| crystal | symmetry | system | functional | remark | result | experiment |
|---|---|---|---|---|---|---|
| KNa2Sb | Fm-3m | - | PBE0@PBE | - | calculated E_gap 2.02 eV | band gap 1.0 eV (cubic, p-type photocathode) |
| titanium niobium boride TiNb2B6 | R-3m, #166 | - | DFT-r2SCAN | doubtful: it includes the strain energy of another functional's geometry | ΔE_f -0.85 eV/atom | - |
| intermetallic TiCu | Pnma, #62 | - | DFT-PBEsol | - | ΔE_f -0.04 eV/atom | TiCu (P4/nmm): formation enthalpy -22.25 kJ/mol (calorimetry) |
| ZrW2 | Fd-3m | +1% biaxial strain in the (110) plane | DFT-PBEsol | - | electron-phonon coupling parameter 0.219; electronic mean free path at room temperature 13.92 nm | - |
| C15 HfW2 | Fd-3m, #227 | -1% uniaxial strain along [111] | DFT-PBEsol | - | near-Fermi-level density of states (DOS, window half-width ≈ 0.2 eV) 0.430 states/eV per atom; orientationally averaged unscreened plasma frequency 4.784 eV; unscreened plasma energy in the basal plane 4.780 eV; intraband plasma energy for polarisation parallel to the c axis 4.793 eV; (ρλ)_avg over directions 14.40 10⁻¹⁶ Ω m²; ρ_0λ within the basal plane 14.42 10⁻¹⁶ Ω m² | - |
| lutetium indium nitride Lu2InN3 | P-3m1, #164 | - | PET-MAD-S 1.6 (machine-learned potential) | without LO-TO splitting | top zone-centre optical mode 583 cm^-1 | - |
| cesium yttrium telluride CsYTe2 | R-3m, #166 | - | DFT-PBEsol | - | ΔE_f -1.40 eV/atom | - |
| body-centered tetragonal indium | - | -2.4% uniaxial strain along [100] | DFT (LDA) | - | near-Fermi-level density of states (DOS, window half-width ≈ 0.2 eV) 0.423 states/eV per atom; mean Fermi speed 15.50 10⁵ m/s; orientationally averaged unscreened plasma frequency 11.05 eV; (ρλ)_avg over directions 6.726 10⁻¹⁶ Ω m² | unstrained In (I4/mmm): plasma energy 10.9 eV (unrestricted Drude plus two-Lorentz fit) |
| B2NAs | P-4m2, #115 | - | PET-OMAD-S (machine-learned potential) | without LO-TO splitting | top zone-centre optical mode 825 cm^-1 | - |
| Ca3NSb | Pm-3m | - | DFT-r2SCAN | - | electron effective mass 0.21 mₑ | - |
| rocksalt lithium fluoride | - | +1% biaxial strain in the (111) plane, other dimensions held | SCAN | - | electron effective mass 0.86 mₑ | - |
| Cd2MgS2Se | I-4m2 | - | DFT-PBEsol | without LO-TO splitting | top zone-centre optical mode 337 cm^-1 | - |